Computed values

When CuAu-ordered Ga2AsSb (P-4m2) is calculated with DFT (r2SCAN), the cell volume per atom is 25.8 Å³ per atom. We ran DFT (PBEsol) on VNbO4 (#65) (-1% (010) biaxial strain) and found that its distance from O to its farthest first-shell neighbor is 2.005 Å and its strain component in the direction normal to (010) is 0.463 %. We ran DFT-LDA on Ru2GeSi (Fm-3m) and found that its formation energy per atom is -0.46 eV atom⁻¹. When Na2PtO6 (#148) is calculated with DFT (PBEsol) (remark: doubtful), the electron effective mass is 0.91 mₑ. We ran PBE+D2 on hcp Mg (P63/mmc) (+2.25% uniaxial strain along [11-20]) and found that its cell volume per atom is 20.9 Å³ per atom. Experimentally, unstrained Mg (P63/mmc) has a volume of 23.79 Å³/atom (diffraction). We ran rVV10 on rhenium ditelluride (#164) and found that its cell volume per atom is 26.7 Å³ per atom. We ran PET-MAD-S 1.6 (machine-learned potential) on PtPdSe2S2 (#14) (+1.6% (001) biaxial strain) and found that its cell volume per atom is 23.1 Å³ per atom. We ran DFT (PBE) on InGa3Al2Sb6 (#156) and found that its shear modulus (VRH average) is 25.75 GPa, its isotropic Young's modulus in the Voigt–Reuss–Hill (VRH) scheme is 64.70 GPa, its elastic stiffness c11 is 82.13 GPa, its elastic stiffness c12 is 27.69 GPa, its elastic stiffness c13 is 22.55 GPa and its elastic stiffness c33 is 88.41 GPa. When Hf3ZrN4 (Imm2) is calculated with DFT-LDA, the formation energy per atom is -2.16 eV atom⁻¹. When m-hafnium(IV) oxide (-4.5% (010) biaxial strain) is calculated with GLLB-SC, the electron effective mass is 1.13 mₑ. We ran HSE06+D3(BJ)-ATM on NaCa2LaTi4O12 (P-42m) (+1.6% biaxial strain in the (100) plane) and found that its theoretical direct gap Eg,dir is 3.301 eV. When paraelectric lithium metaniobate is calculated with DFT (PBEsol), the density is 4.641 g cm⁻³, the mean NN distance is 1.970 Å, the unit-cell edge length a is 5.182 Å, the c is 13.65 Å and the ⟨dNN⟩ (Nb site, 6-fold coordination) is 1.980 Å. When it is measured, a = 5.138, c = 13.499 Å (diffraction). When LiNbO3 (R3c) is measured, the density is 4.64 g/cm³ (298 K). We ran RPBE on a two-dimensional crystal of vanadium(IV) sulfide (uniaxially strained in-plane by +3%, normal to a shortest lattice vector) and found that its magnetization M is 0.32 μB per atom. When ZrOS (P-4m2) (at 5 GPa) is calculated with DFT (PBEsol), the unit-cell edge length a is 3.769 Å, the density is 4.576 g cm⁻³, the mean NN distance is 2.200 Å, the shortest Zr–neighbor distance in the first coordination shell is 2.041 Å, the distance from Zr to its farthest first-shell neighbor is 2.359 Å and the dilatation ΔV/V is -11.00 %. As measured, ZrOS (cubic, P213) at ambient pressure has a density of 4.87 g/cm³. When NaTl-type LiIn (lattice fixed to that of LiCd) is calculated with LDA (VWN), the N(E) within ~0.2 eV of EF is 0.179 states/eV per atom and the mean carrier speed at the Fermi energy is 6.039 10⁵ m/s. When CaMnN2 (#194) (moments aligned ferromagnetically) is calculated with rSCAN, the max. atomic spin moment ms is 3.045 Bohr magnetons. When YAlB2N4 (#156) is calculated with DFT (PBEsol), the electron effective mass is 1.59 mₑ. We ran PET-OMAD-S (machine-learned potential) on Mg3Hg2ZnSe6 (#156) and found that its shear modulus (VRH average) is 12.94 GPa, its isotropic Young's modulus in the Voigt–Reuss–Hill (VRH) scheme is 35.70 GPa, its elastic stiffness c11 is 67.49 GPa, its elastic stiffness c12 is 42.93 GPa, its elastic stiffness c13 is 36.40 GPa and its elastic stiffness c33 is 76.89 GPa. When aluminium is calculated with MEAM (force field), the cell volume per atom is 16.5 Å³ per atom. As measured, Al (Fm-3m) has a volume of 16.60 Å³/atom (diffraction). When LaTiO2S (#123) is calculated with LAK, the N(E) within ~0.2 eV of EF is 0.372 states/eV per atom. When rock-salt indium mononitride (#225) is calculated with DFT-LDA, the bulk elastic modulus is 189 GPa. Experimentally, it has a bulk modulus of 170 GPa. When Cs2Pb2ClBr5 (Fmm2) (-0.8% biaxial strain in the (010) plane) is calculated with DFT (PBEsol), the hole effective mass (harmonic mean over directions) is 0.224 mₑ, the E_strain is 0.619 meV per atom and the ⟨σ∥⟩ (tension positive) is -0.315 GPa. When a sheet of ZrSe2 is calculated with DFT (PBEsol), the conduction band minimum below the vacuum level is 5.60 eV. We ran DFT (r2SCAN) on HfZrSi2O8 (#119) and found that its cell volume per atom is 10.9 Å³ per atom.